First-principles data

Calculations on tellurobismuthite (dibismuth tritelluride) with vdW-DF2 yield a longitudinal sound speed c_l of 2.39 km s⁻¹, a S-wave velocity V_S of 1.37 km s⁻¹ and a Debye temperature T_D of 127 K. In experiments on it, the longitudinal speed of sound is 2.8 km/s (polycrystal, 300 K, resonant ultrasound), the transverse speed of sound is 1.55 km/s (polycrystal, 300 K, resonant ultrasound) and the Debye temperature is 155 K (calorimetric, near 0 K, from T^3 law).
Calculations on Pd3Li2B [P4_332] with rev-vdW-DF2 yield a longitudinal sound speed c_l of 4.75 km s⁻¹, a S-wave velocity V_S of 2.07 km s⁻¹ and a Debye temperature T_D of 292 K. Measurements on it find a Debye temperature of 228 K (calorimetric, specific heat).
With rVV10, we obtain for H-phase Ti2CS a longitudinal sound speed c_l of 8.68 km s⁻¹, a S-wave velocity V_S of 5.28 km s⁻¹ and a Debye temperature T_D of 742 K. Experiment gives Ti2CS (P63/mmc) a longitudinal speed of sound of 8180 m/s (polycrystal), a transverse speed of sound of 5.2 km/s (hexagonal 211 MAX phase, ceramic, 300 K, ultrasonic echo-pulse) and a Debye temperature of 765 K (hexagonal 211 MAX phase, ceramic, calorimetric, specific heat).
With SCAN, we obtain for rhombohedral Sb [R-3m] a longitudinal sound speed c_l of 3.69 km s⁻¹, a S-wave velocity V_S of 2.14 km s⁻¹ and a Debye temperature T_D of 218 K. Experimentally, it has a longitudinal speed of sound of 3140 m/s, or 3.14 km/s (α-As type), a transverse speed of sound of 1800 m/s (α-As type) and a Debye temperature of 210 K (rhombohedral, calorimetric).
With AM05, we obtain for alpha-caesium chloride a longitudinal sound speed c_l of 2.52 km s⁻¹, a S-wave velocity V_S of 1.42 km s⁻¹ and a Debye temperature T_D of 139 K. As measured, it has a longitudinal speed of sound of 2.839 km/s (CsCl structure, polycrystal, derived from elastic constants and density, VRH average), a transverse speed of sound of 1.576 km/s (CsCl type, 293 K, Hill average from single-crystal constants, ultrasonic pulse) and a Debye temperature of 175 K (from measurements near half the Debye temperature).
With r2SCAN+rVV10, we obtain for YNiC2 [Amm2] a longitudinal sound speed c_l of 7.27 km s⁻¹, a S-wave velocity V_S of 4.25 km s⁻¹ and a Debye temperature T_D of 607 K. In experiments on YNiC2 (Cm), the Debye temperature is 620 K (polycrystal, calorimetric, relaxation calorimetry).
Calculations on columbium with BEEF-vdW yield a longitudinal sound speed c_l of 4.96 km s⁻¹, a S-wave velocity V_S of 1.85 km s⁻¹ and a Debye temperature T_D of 233 K. In experiments on it, the longitudinal speed of sound is 4900 m/s (bcc), the transverse speed of sound is 2.1 km/s (bcc) and the Debye temperature is 265 K (calorimetric, fit at T near theta/2).
Calculations on antimonselite (diantimony triselenide) with AM05 yield a longitudinal sound speed c_l of 2.30 km s⁻¹, a S-wave velocity V_S of 1.25 km s⁻¹ and a Debye temperature T_D of 123 K. Measurements on it find a Debye temperature of 240 K (orthorhombic).
Calculations on boron subphosphide [R-3m] with SCAN yield a longitudinal sound speed c_l of 13.6 km s⁻¹, a S-wave velocity V_S of 8.89 km s⁻¹ and a Debye temperature T_D of 1413 K. In experiments on B6P (R-3m), the Debye temperature is 1160 K (boron carbide type, from elastic constants, sound velocities).
Calculations on Rh2GdSi2 [I4/mmm] with vdW-DF-cx yield a longitudinal sound speed c_l of 5.82 km s⁻¹, a S-wave velocity V_S of 3.34 km s⁻¹ and a Debye temperature T_D of 435 K.
With DFT-LDA, we obtain for C15 V2Zr [Fd-3m] a longitudinal sound speed c_l of 5.19 km s⁻¹, a S-wave velocity V_S of 1.60 km s⁻¹ and a Debye temperature T_D of 218 K. Experiment gives it a Debye temperature of 219 K (Laves phase, calorimetric).
Calculations on scheelite-type strontium molybdate(VI) with optB86b-vdW yield a longitudinal sound speed c_l of 5.03 km s⁻¹, a S-wave velocity V_S of 2.73 km s⁻¹ and a Debye temperature T_D of 368 K. Measurements on SrMoO4 (I41/a) find a longitudinal speed of sound of 5.106 km/s (298 K, Hill average from single-crystal elastic constants, ultrasonic pulse), a transverse speed of sound of 2.83 km/s (298 K, Hill average from single-crystal elastic constants, ultrasonic pulse) and a Debye temperature of 252 K (scheelite, from elastic constants).
Calculations on Cs2CuCl4 [Pnma] with DFT (r2SCAN) yield a longitudinal sound speed c_l of 2.44 km s⁻¹, a S-wave velocity V_S of 1.18 km s⁻¹ and a Debye temperature T_D of 121 K.
Calculations on tetraindium triselenide [Pnnm] with rVV10 yield a longitudinal sound speed c_l of 3.03 km s⁻¹, a S-wave velocity V_S of 1.66 km s⁻¹ and a Debye temperature T_D of 176 K. In the lab, In4Se3 (Pnnm) shows a longitudinal speed of sound of 3.15 km/s (polycrystal, ultrasonic measurement), a transverse speed of sound of 1.81 km/s (polycrystal, ultrasonic measurement) and a Debye temperature of 198 K (from elastic constants, ultrasonic pulse-echo).
With RPBE, we obtain for cubic BaSnO3 [Pm-3m] a longitudinal sound speed c_l of 5.86 km s⁻¹, a S-wave velocity V_S of 3.50 km s⁻¹ and a Debye temperature T_D of 468 K. When it is measured, the longitudinal speed of sound is 6.37 km/s (at 95% of full density, at room temperature, by ultrasonic pulse-echo, on a polycrystal), the transverse speed of sound is 3.82 km/s (polycrystal, 95% dense, 295 K, ultrasonic pulse-echo) and the Debye temperature is 497 K (single crystal, calorimetric, flux-grown, undoped).
Calculations on CoLaGe3 [I4mm] with DFT (PBEsol) yield a longitudinal sound speed c_l of 4.98 km s⁻¹, a S-wave velocity V_S of 2.83 km s⁻¹ and a Debye temperature T_D of 356 K.